DFT results

Q: What does AM05 give for BaClBr (No. 62)?
A: The volume is 34.1 Å³/atom.

Experimentally, LiAuF4 (C2/c) has a volume of 12.22 Å³/atom (diffraction).
Task: estimate the DFT (PBEsol) result for lithium tetrafluoroaurate (LiAuF₄) (No. 12).
Answer: volume 13.2 Å³/atom

Task: estimate the r2SCAN+SOC result for AuInAt₄ (No. 82).
Answer: volume 44.9 Å³/atom

Task: estimate the DFT (PBEsol) result for ordered ScMg₀.₅Zn₀.₅ (No. 123).
Answer: volume 20.4 Å³/atom

Q: What does DFT (LDA) give for Zr₄AuGe (No. 97)?
A: The volume is 19.6 Å³/atom.

Q: What does DFT (r2SCAN) give for K₂In₂As₂O (No. 12)?
A: The volume is 25.9 Å³/atom.

Q: What does PET-MAD-S 1.6 (machine-learned potential) give for In₄BP₅ (No. 119)?
A: The volume is 22.5 Å³/atom.

Measurements on CoB (Pnma) find a volume of 7.86 Å³/atom (diffraction).
Task: estimate the MS-PBEl result for cobalt monoboride (CoB) (No. 194).
Answer: volume 8.0 Å³/atom

Task: estimate the MACE-MPA-0 (machine-learned potential) result for MnFeAs₄ (No. 10).
Answer: volume 15.5 Å³/atom

Q: What does MS2 give for Ta₂Pb (No. 139) (under biaxial strain of -1.2% in the (110) plane)?
A: The volume is 19.1 Å³/atom.

In the lab, unstrained Cu2HgGeS4 (I-42m) shows a volume of 19.84 Å³/atom (diffraction).
Q: What does hybrid DFT (HSE06) give for stannite-type Cu₂HgGeS₄ (uniaxial strain ∥ [110]: -2.25%)?
A: The volume is 20.0 Å³/atom.

Task: estimate the DFT (r2SCAN) result for Mg₂Cd₂Hg₂Te₅S (No. 5).
Answer: volume 32.8 Å³/atom